formula	symmetry	system	method	remark	result	experiment
InPdAu2	#123	(001) plane strained biaxially by -1%	rSCAN	-	calculated band gap 0.00 eV	-
InN (indium nitride)	-	-	PBE+SOC	-	elastic constant C44 41.67 GPa; Poisson's ratio (Hill average) 0.312; Vickers hardness (empirical estimate) 7.133 GPa; longitudinal speed of sound in a polycrystal 5.156 km/s; transverse speed of sound in a polycrystal 2.697 km/s; elastic Debye temperature 353.1 K	Knoop hardness = 1140 kgf/mm², or 11.18 GPa (wurtzite), Debye temperature = 660 K (298 K); InN (P63mc): C44 = 55 GPa (film, grazing-incidence inelastic x-ray scattering)
In2Ga2SbP3	Cmm2	+3.6% shear strain between [100] and [010]	PBE+D3	doubtful: the gap is so narrow that the bands may be crossed or inverted	calculated smallest direct gap 0.018 eV	-
ZrHfSn2O6	#123	-	DFT-PBEsol	-	calculated band gap 1.70 eV	-
Sn3Ti5	#193	-	MS2	doubtful: it includes the strain energy of another functional's geometry	energy of formation -0.43 eV/atom	-
SnHfSSe3	-	isolated sheet, +3% equibiaxial in-plane strain	DFT-PBEsol	doubtful	ionization energy 5.95 eV	-
TiHfPb2S6	#25	under an applied pressure of 6 GPa	DFT (r2SCAN)	doubtful	mean electron mass 0.45 m_e	-
TaPO5	#15	(100) plane strained biaxially by -2.4%	HSE06@PBE	-	calculated band gap 5.65 eV	-
LiNaGe2	#5	-	PET-OMAD-S (machine-learned potential)	-	lowest optical phonon at the zone centre (negative if imaginary) 35.77 cm⁻¹	-
HfMoZr2Te8	-	sheet	DFT-PBE	-	work function 4.76 eV	-
SnMg2SiP4	#82	-	PBE0	-	calculated band gap 3.01 eV	-
SnS2 (tin disulfide)	#122	-	DFT (LDA)	-	volume 25.1 Å³/atom	-
Ta2PbLi2O7	#139	-	DFT-PBE	-	hole mass (harmonic mean over directions) 1.116 m_e	-
TiTe2 (titanium ditelluride)	#194	-	DFT (LDA)	-	calculated band gap 0.00 eV	TiTe2 (P-3m1): band gap = 0 eV (metallic, no gap)
scheelite-type NaO4I	#88	under an applied pressure of 12 GPa	DFT-PBE	-	change in volume -20.96 %	-
In2NiCo	#123	-2.4% equibiaxial strain in (001), other strain components zero	DFT-PBEsol	-	density of states within about 0.2 eV of the Fermi level 0.545 states/eV per atom; mean Fermi velocity 4.675 10⁵ m/s; spin polarisation near the Fermi level -4.41 %; largest spin moment on one atom 0.581 μB; energy relative to the unstrained cell 16.73 meV/atom; mean in-plane stress, positive in tension -7.824 GPa	-
TiHf4O10	#12	-	DFT-PBEsol	-	density 9.930 g/cm³; mean distance to the nearest neighbour 2.122 Å; lattice constant a 11.66 Å; lattice constant b 3.529 Å; lattice constant c 8.595 Å; β of the conventional cell 119.4 °	-
Ni2CoIrSi8	#8	-	SevenNet-0 (machine-learned potential)	-	volume 13.8 Å³/atom	-
SnZrHf2O8	#25	-	DFT (r2SCAN)	-	energy of formation -3.23 eV/atom	-
Al3Y3In2N8	#8	-	DFT-PBE	-	density 4.858 g/cm³; mean distance to the nearest neighbour 2.031 Å; lattice constant a 23.12 Å; lattice constant b 3.491 Å; lattice constant c 6.033 Å; β of the conventional cell 104.6 °	-
Ga2InN3	#8	-	DFT-PBE	-	lattice constant a 12.36 Å; lattice constant b 3.332 Å; lattice constant c 7.947 Å; density 6.232 g/cm³; mean distance to the nearest neighbour 1.996 Å; β of the conventional cell 105.2 °	-
AlBi2ScO6	#146	(0001) plane strained biaxially by +3%	GW (G0W0@PBE)	-	calculated smallest direct gap 3.974 eV	-
CrTaO4	I41md	+3% biaxial strain in the (001) plane, other dimensions held	DFT-PBEsol	-	largest spin moment on one atom 2.775 μB; energy relative to the unstrained cell 27.37 meV/atom; mean in-plane stress, positive in tension 13.05 GPa	-
Ga5InP3Sb3	#8	-	PET-OMat-S (machine-learned potential)	-	elastic Debye temperature 287.3 K	-